DFT results

[PBEsol] As₂Sn₃ in Pn3̄m, #224, external pressure of 1.5 GPa: volume = 29.0 Å³ per atom
[PBEsol+D3(BJ)] alpha-anhydrous magnesium chloride in R3̄m, #166, (0001) plane strained biaxially by +3%: volume = 21.7 Å³ per atom; vs lab value: unstrained MgCl2 (R-3m): volume 21.88 Å³/atom (diffraction)
[PBEsol] LaO₄ScZn in I4mm, #107: volume = 12.5 Å³ per atom
[rev-vdW-DF2] S₃Sn₄Te₅ in Pm, #6: volume = 28.3 Å³ per atom
[MACE-MPA-0 (machine-learned potential)] SeSn₂Te in R3̄m, #166: volume = 30.1 Å³ per atom
[r2SCAN] wurtzite indium monoarsenide, (0001) plane strained biaxially by +0.5%: volume = 28.7 Å³ per atom; vs lab value: unstrained InAs (F-43m): volume 27.79 Å³/atom (diffraction)
[GFN1-xTB (tight binding)] CuPt-ordered Ga2PAs in R3m: volume = 23.2 Å³ per atom
[PBE+D3(BJ)] MoS₈SnTi₂ in P3m1, #156: volume = 18.8 Å³ per atom
[PBE] La₂O₉Ti₃Y in P3̄m1, #164: volume = 12.2 Å³ per atom
[MACE-MPA-0 (machine-learned potential)] N₂SrTi in P4/nmm, #129: volume = 14.9 Å³ per atom
[PET-OMat-S (machine-learned potential)] Se₄TiZr in I4̄m2, #119, (001) plane strained biaxially by +1.5%: volume = 25.9 Å³ per atom; vs lab value: unstrained Se4TiZr (P2/m): volume 23.13 Å³/atom (diffraction)
[PBEsol] MgCdSSe in P3m1, +2.4% uniaxial strain along [11-20]: volume = 25.5 Å³ per atom
[rev-vdW-DF2] MoPt₂Se₈Ta in P6̄m2, #187, uniaxially strained by -0.8% along [11̄00]: volume = 21.1 Å³ per atom
[SevenNet-l3i5 (machine-learned potential)] Ru2FeSi in Fm-3m: volume = 12.9 Å³ per atom
[PBEsol] Bh-ordered CoPt: volume = 13.1 Å³ per atom; vs lab value: CoPt (P4/mmm): volume 13.34 Å³/atom (diffraction)
[PBEsol] GeMo₂Si₃ in Amm2, #38, uniaxially strained by -0.8% along [100]: volume = 13.6 Å³ per atom